Simulation summary

cubic MnAl(110) (#221), 10.3 Å thick film / HSE12s (remark: doubtful: it includes the strain energy of another functional's geometry) / surface formation energy: 0.81 J m-2
rhombohedral Cd₅ZnS₃Se₃ (#146), Se-site Bi (site 3 of 3), 1 out of 12 / DD-r2SCANH / net μ_spin per cell: 1 μB / maximum site-projected spin moment: 0.302 μB
ScIn4N5 (Cm), (010) surface, 5.3 Å film / r2SCAN meta-GGA / computed VBM–CBM gap: 0.77 eV
monoclinic HfVW₂O₁₀ (#8) / HSE06 hybrid DFT / net magnetization: 0.07 μB per atom
trigonal Zr₆IrSb₂ (#157) / r2SCAN+SOC / average DOS within approximately ±0.4 eV of the Fermi level: 0.732 states/eV per atom
Mg2GeSi2O8 (C2/m) / HSE06 hybrid DFT / computed width of the largest electronic gap close to E_F: 5.323 eV / computed occupied-unoccupied gap: 5.323 eV
hexagonal Ta₂IrAl₃ (#194) / PET-OMat-S (machine-learned potential) (remark: without LO-TO splitting) / highest optical phonon frequency at Γ: 521 cm⁻¹
wurtz-kesterite Cu₂ZnSiS₄, Si-site Ge, 1 out of 4 / DFT (PBEsol) / substitutional energy: 0.89 eV
monoclinic Ta₂Mo₂SSe₆I (#6), dopants close together / r2SCAN meta-GGA (remark: doubtful: it includes the strain energy of another functional's geometry) / binding energy E_b of the defect pair (negative for attraction): 0.237 eV
orthorhombic In₅GaP₅Sb (#25), P-site Si (site 3 of 5), 1 out of 20 / DFT-LDA (remark: doubtful) / net μ_spin per cell: 0.000 μB / maximum site-projected spin moment: 0.000 μB
tetragonal CsRbTeCl₄Br₂ (#119) / PET-MAD-S 1.6 (machine-learned potential) / V/N: 33.3 Å³ per atom
hexagonal BaMg₆Zn₄ (#187), Zn-site Sn (8-fold site), 1 out of 12 / r2SCAN+SOC / average DOS within approximately ±0.4 eV of the Fermi level: 0.357 states/eV per atom
In2GaAlS6 (C2/c), (110) surface, 8.3 Å film / BLYP / valence band maximum below the vacuum level: 5.66 eV
tetragonal Ag₄Cu(110) (#123), 8.1 Å thick film / DFT-LDA (remark: doubtful) / average DOS within approximately ±0.2 eV of the Fermi level: 0.273 states/eV per atom
In2Ga3P2Sb3 (Cm), (010) surface, 6.4 Å film / DFT (PBEsol) / E_vac − E_CBM: 4.72 eV
Sr2Mg4SnGe3 (P-4m2), neutral Mg vacancy (site 3 of 3), 30-atom cell / optB86b-vdW / average DOS within approximately ±0.4 eV of the Fermi level: 0.317 states/eV per atom
InSb (Cmcm), Co substituting for In (site 1 of 2), 8.33% Co / OFR2 / average DOS within approximately ±0.4 eV of the Fermi level: 0.466 states/eV per atom
AgCd2AlS4 (I-42m) / DFT (PBEsol) / bulk elastic modulus: 67 GPa
NbO2 (P21/c), (001) surface, 10.1 Å film / DFT (PBEsol) / E_vac − E_CBM: 4.30 eV
In5SnAs3Te (P1) / PBEsol+D3 (remark: doubtful: it includes the strain energy of another functional's geometry) / enthalpy of formation: -0.16 eV per atom
La3SeO3 (R-3) / MS-PBEl / computed width of the largest electronic gap close to E_F: 2.448 eV / computed occupied-unoccupied gap: 0.427 eV
SrCa3Sn2O8 (Amm2) / HSE06 hybrid DFT / enthalpy of formation: -2.43 eV per atom
cubic Cs₂MnBr₆ (#225) / PET-OMat-S (machine-learned potential) / bulk elastic modulus: 7 GPa
scheelite-type SrMoO₄ (#88) / DFT-LDA / bulk elastic modulus: 85 GPa; vs expt.: bulk modulus 73 GPa (from elastic constants compiled in Landolt-Börnstein)
SrZrPI (R3m), (11-20) surface, 4.0 Å film / HSE06 hybrid DFT / computed VBM–CBM gap: 0.28 eV
monoclinic VSn₂TaSe₈ (#10), Se-site Bi (next to 1 Sn and 2 Ta), 1 out of 16 / r2SCAN+D3(BJ)-ATM (remark: doubtful: it includes the strain energy of another functional's geometry) / substitutional energy: 1.03 eV
tetragonal CaTi₂Ga₄(100) (#139), 6.8 Å thick film / HSE06 hybrid DFT (remark: doubtful: it includes the strain energy of another functional's geometry) / surface formation energy: 1.49 J m-2
tetragonal TiTaCu₂Ge₄ (#99) / AM05 / average DOS within approximately ±0.4 eV of the Fermi level: 0.255 states/eV per atom
tetragonal In₂TeS₄ (#87), neutral S monovacancy, 28-atom supercell, referenced to the pure elements / vdW-DF2 (remark: doubtful: it includes the strain energy of another functional's geometry) / defect formation enthalpy ΔH_f: 1.53 eV
Sc₃NiAl₃Si₂, (101̄0) slab, approximately 11 Å thick, indexed in the ordered unit cell, with Ti on the outermost Sc sites / HSE06 hybrid DFT / average DOS within approximately ±0.2 eV of the Fermi level: 0.371 states/eV per atom
hexagonal Ca₆FeN₅ (#193), neutral N self-interstitial, 24-atom supercell, referenced to the pure elements / HSE06 hybrid DFT (remark: doubtful: it includes the strain energy of another functional's geometry) / defect formation enthalpy ΔH_f: 1.14 eV
orthorhombic TiCoGeSi(100) (#31), 3.8 Å thick film / PBEsol+DMFT / maximum long-time d-shell magnetic moment in the paramagnetic phase: 0.321 μB / max. instantaneous d moment: 1.632 μB / quasiparticle mass enhancement: 1.348